Computed values

Task: estimate the DFT (LDA) result for MgZrS2 (space group P6_3/mmc, hexagonal).
Answer: calculated lowest direct bandgap 1.090 eV

Q: What does r²SCAN+rVV10 give for AgSnGaF6 (space group P3, trigonal) (cell parameters taken from InSnGaF6)?
A: The calculated lowest direct bandgap is 4.004 eV.

Q: What does hybrid DFT (HSE06) give for Lu2Si2O7 (space group Fd-3m) (on the lattice of Sc2Si2O7)?
A: The calculated lowest direct bandgap is 7.359 eV.
Experimentally, unstrained Lu2Si2O7 (C2/m) has an optical gap of 7.15 eV (10 K, exciton peak in synchrotron VUV luminescence excitation).

Q: What does DFT (LDA) give for SiBi4Se7 (space group P-3m1, trigonal)?
A: The calculated lowest direct bandgap is 0.282 eV.

Task: estimate the hybrid DFT (HSE06) result for Pb2ZrO6 (space group P-3m1) (on the lattice of Ce2ZrO6).
Answer: calculated lowest direct bandgap 1.355 eV

Q: What does hybrid DFT (HSE06) give for chalcopyrite copper aluminum disulfide (space group I-42d, tetragonal) (+2% isotropic strain within the (110) plane)?
A: The calculated lowest direct bandgap is 3.053 eV and the median of the energy distribution of optical transitions is 7.762 eV.
As measured, unstrained CuAlS2 (I-42d) has a band gap of 3.5 eV (optical absorption and thermoreflectance).

Q: What does HSE12s give for C2N2S3 (space group Pnma, orthorhombic)?
A: The calculated lowest direct bandgap is 4.017 eV.

Q: What does CAM-B3LYP give for C22H18N4O6S2 (space group P2_1/c, monoclinic) (uniaxial [100] strain of +1%) (remark: doubtful: the k-mesh, or the interpolation on it, may be too coarse)?
A: The calculated lowest direct bandgap is 4.498 eV.

Task: estimate the GW (G₀W₀@HSE06) result for C20H20S2 (space group P-1, triclinic) (0.5 GPa).
Answer: calculated lowest direct bandgap 4.713 eV

Task: estimate the HSE06+D3 result for W2TiS5Te (space group Cm).
Answer: calculated lowest direct bandgap 0.863 eV

Q: What does revTPSS give for K2PdSe2 (space group Cmc2_1, orthorhombic)?
A: The calculated lowest direct bandgap is 1.413 eV.

Task: estimate the HSE06+D3(BJ) result for ordered HfS1.5Te0.5 (space group C2/m, monoclinic) (uniaxial [010] strain of +2%).
Answer: calculated lowest direct bandgap 0.916 eV

Q: What does LAK give for PbCdF4 (space group C2/m, monoclinic) (cell parameters taken from PbCuF4)?
A: The calculated lowest direct bandgap is 4.346 eV.

Q: What does hybrid DFT (HSE06) give for cuprite (cuprous oxide)?
A: The calculated lowest direct bandgap is 1.960 eV and the harmonic average of the effective mass of holes over crystal directions is 0.529 m_e.
Experimentally, Cu2O (Pn-3m) has a band gap of 2.2 eV (cuprite) and a hole mass of 0.7 m_e (cuprite, single crystal, 1.2 K, magneto-absorption up to 32 T with exciton level fit).

Q: What does hybrid DFT (HSE06) give for CsB3S5 (space group P1, triclinic) (uniaxial [100] strain of +1.5%)?
A: The calculated lowest direct bandgap is 3.617 eV, the energy relative to the unstrained structure is 0.903 meV atom⁻¹ and the uniaxial stress (tension positive) is 0.807 GPa.

Q: What does hybrid DFT (HSE06) give for Au2HgSiS3Se (space group Cm, monoclinic) (cell parameters taken from Ag2HgSiS3Se)?
A: The calculated lowest direct bandgap is 1.210 eV and the harmonic average of the effective mass of holes over crystal directions is 0.426 m_e.